DFT results

1. HfN3W (space group Cmcm, #63): DFT (r2SCAN) formation energy from the elements -1.10 eV atom⁻¹
2. Au2CrF6K (space group P-31m, #162): r2SCAN+U magnetization M 0.00 Bohr magnetons per atom
3. MnTe3V2 (space group P-3m1, #164): DFT (r2SCAN) magnetization M 0.00 Bohr magnetons per atom
4. BaCr3O6 (space group C2/m): DFT (r2SCAN) (remark: the magnetic order is undecided) largest atom-resolved magnetic moment 2.19 μ_B, volume magnetization μ_0M 0.00 T, magnitude of the spin polarisation of the Fermi-level density of states 0.0 %, energetic preference for ferromagnetism over the lowest-lying alternative ordering -3 meV per magnetic atom
5. Ba2C2O (space group P-3m1, #164): DFT-PBE average volume per atom 22.0 Å^3/atom
6. AlBa2Si2Zn (space group P-6m2, #187): DFT (r2SCAN) mass per unit volume 4.27 g/cm^3, signed distance to the hull of all other phases (positive above) 6 meV atom⁻¹, cohesive energy (E_coh) 3.54 eV atom⁻¹, density of states at the Fermi energy 0.49 per eV per atom
7. KN3 (potassium azide) (space group P2/m, #10): r2SCAN+rVV10 average volume per atom 16.3 Å^3/atom [experiment: KN3 (I4/mcm): volume 16.62 Å³/atom (diffraction)]
8. BiMn2NTh (space group Cmcm, #63): r2SCAN+rVV10 formation energy from the elements -0.86 eV atom⁻¹
9. OSiZr (space group P4/nmm, #129): DFT-PBE rigidity modulus 110 GPa, Young's modulus (Y) 272 GPa
10. Ca2CO4 (space group Fddd): hybrid DFT (HSE06) computed minimum direct band gap 6.51 eV
11. GePtU (space group Pnma, #62): DFT (r2SCAN) largest atom-resolved magnetic moment 2.30 μ_B, volume magnetization μ_0M 0.00 T, magnitude of the spin polarisation of the Fermi-level density of states 0.0 %, energetic preference for ferromagnetism over the lowest-lying alternative ordering -50 meV per magnetic atom
12. O4SeTe (space group Ima2, #46): hybrid DFT (HSE06) computed minimum direct band gap 4.31 eV